Simulation summary

At the PET-MAD-S 1.6 (machine-learned potential) level, Ag₆AsPS₈ (space group Pm, #6) shows an atomic volume of 21.8 A^3/atom. At the r²SCAN+D4 level, Mg₃S₂Se (space group Cmcm, #63) shows an atomic volume of 18.4 A^3/atom. At the DFT (LDA) level, Ca₃OSi (space group Imma, #74) shows an atomic volume of 19.4 A^3/atom. In the lab, Ca3OSi (Pnma) shows a volume of 20.98 Å³/atom (diffraction). According to r²SCAN+rVV10, ordered Sn₀.₁Ge₀.₉ (space group Cm, #8) has an atomic volume of 23.7 A^3/atom. According to r²SCAN+D3(BJ), SrCa5Ga4As8 (space group C2) has an atomic volume of 24.3 A^3/atom. According to DFT (LDA), GePtTi (space group P6₃mc, #186) has an atomic volume of 15.5 A^3/atom. According to PET-OMAD-S+D3(BJ) (machine-learned potential), CsH₃Mg (space group R-3m, #166) has an atomic volume of 15.1 A^3/atom. According to PET-MAD-S 1.6+D3(BJ) (machine-learned potential), hexagonal WSi2 (space group P6222) (-1% biaxial strain in the (10-10) plane) has an atomic volume of 12.9 A^3/atom. Experiment gives unstrained WSi2 (I4/mmm) a volume of 13.48 Å³/atom (diffraction).